Calculated properties

Compound, Space group, System, Theory, Remark, Magnetic moment per atom [Bohr magnetons per atom], experimental value
MnGeTe3, R-3, spins ferromagnetic, HSE06, -, 0.80, -
U2PdC2, I4/mmm, -, PBEsol+SOC, doubtful, 0.37, -
Zr2FeAl3, P63/mmc, -, LDA, not the ground state; doubtful, 0.00, -
tetragonal Ni4PdCo2Fe, "P-4m2, #115", -, r²SCAN, -, 1.23, -
orthorhombic Ni3Co3V2, "Pmmm, #47", -, r²SCAN, doubtful, 0.09, -
Fe2P, I4/mcm, -, PBEsol+SOC, -, 0.94, "Fe2P (hexagonal Fe2P type, P-62m): saturation moment per atom = 0.9567 μB (magnetisation)"
orthorhombic NiPtFeMn, "Pmmm, #47", -, GGA-PBEsol, doubtful, 1.52, -
triclinic Al5Ir2NiCo2, "P-1, #2", C2/m ordering, HSE06, -, 0.22, -
cubic NiCo7, "Fm-3m, #225", -, BEEF-vdW, -, 1.53, -
La2GaNiO6, R-3, -, HSE06, -, 0.10, -
trigonal Cu5In4Co, "P3m1, #156", -, r²SCAN, -, 0.17, -
monoclinic Cu2UP2O10, "C2/m, #12", -, BEEF-vdW, -, 0.00, -
Ti3MnS6, R-3, -, HSE06, -, 0.31, -
tetragonal FeNi3, "I4/mmm, #139", -, r²SCAN, -, 1.27, "FeNi3 (Cu3Au type, Pm-3m): saturation moment per atom = 1.2 μB (ordered, approximate)"
Fe3GaN, Cmcm, -, HSE12s, doubtful: it relaxed to a cell whose proportions differ from the given one's by over 8%, 2.00, -
rhombohedral Co4NiGe2, "R-3m, #166", biaxially strained by +1.5% in the (0001) plane, AM05, -, 0.29, -
orthorhombic MnMg3O4, "Pmmm, #47", "under biaxial strain of +1.6% in the (010) plane, other dimensions fixed", HSE06, -, 0.00, -
FeBi2F8, C2/m, +0.5% biaxial strain in the (001) plane, r2SCAN0, -, 0.36, -
hexagonal MnZrGe, "P-62m, #189", up-up-down spin configuration, r²SCAN, -, 0.31, -
CoNi2Zn, P4/mmm, -, PBEsol+SOC, -, 0.60, -
tetragonal Pt2PuSi2, "P4/nmm, #129", biaxially strained by +0.5% in the (001) plane, r²SCAN, not the ground state, 1.07, -
cubic Co2Mg, "Fd-3m, #227", parallel spins, LDA, -, 0.90, -
tetragonal Ti5Co4Nb, "P4/mmm, #123", -, HSE06, doubtful, 0.34, -
orthorhombic Cu3Ti2, "Cmcm, #63", -, mBEEF, -, 0.30, -
orthorhombic MnLa2KO5, "Immm, #71", magnetic moments in a 120° spiral, r²SCAN, -, 0.00, -
orthorhombic NiGe3S4, "Pmmm, #47", keeping the SnGe3S4 lattice, GGA-PBEsol, -, 0.18, -
D03 AlFe3, -, "under biaxial strain of +2% in the (111) plane, other dimensions fixed", LDA, -, 1.30, unstrained AlFe3 (Fm-3m): saturation moment per atom = 1.3 μB
tetragonal Sn2TiMnY, "I-4m2, #119", -, LDA, -, 0.29, -
tetragonal Co8Ir, "I4/mmm, #139", P = 12 GPa, r2SCAN-L, -, 1.52, -
Mn3Co3Ni2, Immm, "+3% biaxial strain in the (100) plane, other dimensions held", HSE06, -, 2.16, -
Ba2RuPbS6, P4/mmm, -, mBEEF, -, 0.31, -
rhombohedral Al4Pd2Mn, "R-3m, #166", -, r2SCAN+rVV10, -, 0.50, -